At the r²SCAN+rVV10 level, orthorhombic Cr$_3$C$_2$ shows a shear modulus (isotropic average) of 170 GPa, an E$_{iso}$ of 414 GPa, a polycrystalline Poisson's ratio ν of 0.216, a C11 of 358 GPa, a C12 of 149 GPa and a C13 of 154 GPa. Experiment gives it a shear modulus of 182 GPa (polycrystal, ultrasonic interferometry), a Young's modulus of 400 GPa and a Poisson's ratio of 0.28.
According to vdW-DF2, 1T-VSe2 [P-3m1] has a ΔE$_f$ of -0.65 eV/atom.
At the DFT-r2SCAN level, CsCl-type TlBr (remark: without LO-TO splitting) shows a highest-frequency Γ mode without LO–TO splitting of 33 cm⁻¹. When it is measured, the zone-centre TO phonon is 43 cm⁻¹ (table mostly at 300 K).
According to SCAN, monoclinic Li$_2$CO$_3$ has a lattice constant a of 8.310 angstrom, a b of 4.963 angstrom, a lattice parameter c of 6.101 angstrom and a unit-cell angle β of 114.42 degrees. As measured, Li2CO3 (C2/c) has a = 8.345, b = 4.975, c = 6.16 Å (4 K, neutron powder diffraction, on the paper's own axes).
At the DFT-r2SCAN level, Sr-åkermanite (Sr2MgSi2O7) [P-421m] shows a theoretical energy band gap of 5.26 eV. Measurements on it find an optical gap of 7.29 eV (powder, 10 K, host exciton peak in synchrotron VUV excitation spectrum).
According to PBEsol, Reuss's bound at 300 K, on the crystal relaxed again in that, galaxite (MnAl$_2$O$_4$) has a B$_0$ of 187 GPa. Experiment gives it a bulk modulus of 200 GPa (single crystal, Brillouin scattering).
According to BEEF-vdW, fluorite-type AuIn$_2$ has a shear modulus (isotropic average) of 14.4 GPa, an E$_{iso}$ of 38.7 GPa, a polycrystalline Poisson's ratio ν of 0.344, a C11 of 59.3 GPa, a C12 of 32.5 GPa and a C13 of 32.5 GPa.
According to DFT-r2SCAN, tetragonal Ca2 Mg1 O7 Si2 [P$\bar{4}$2$_1$m, #113] has a C33 of 164 GPa, a C44 of 28.6 GPa and a C66 of 63.5 GPa. Experimentally, it has a C33 of 151 GPa (295 K, piezoelectric resonance), a C44 of 30 GPa (295 K, piezoelectric resonance) and a C66 of 54 GPa (295 K, piezoelectric resonance).
According to rev-vdW-DF2, demicheleite-(I) (BiSI) has a theoretical energy band gap of 1.64 eV. As measured, it has an optical gap of 1.64 eV (optical absorption).
At the SCAN level, tetragonal O1 S6 Sn2 Sr2 Zn1 [P$\bar{4}$2$_1$m, #113] shows a ΔE$_f$ of -1.38 eV/atom.
At the PET-OMat, Reuss's bound at 300 K, on a structure that the potential relaxed and DFT didn't level, magnesite (MgCO$_3$) shows a B$_0$ of 91 GPa. In the lab, it shows a bulk modulus of 114 GPa (magnesite).
At the G0W0@PBE level, Ga1 N1 (on the r2SCAN structure) shows a theoretical energy band gap of 3.27 eV. As measured, Ga1 N1 (P63mc) has a band gap of 3.39 eV (300 K).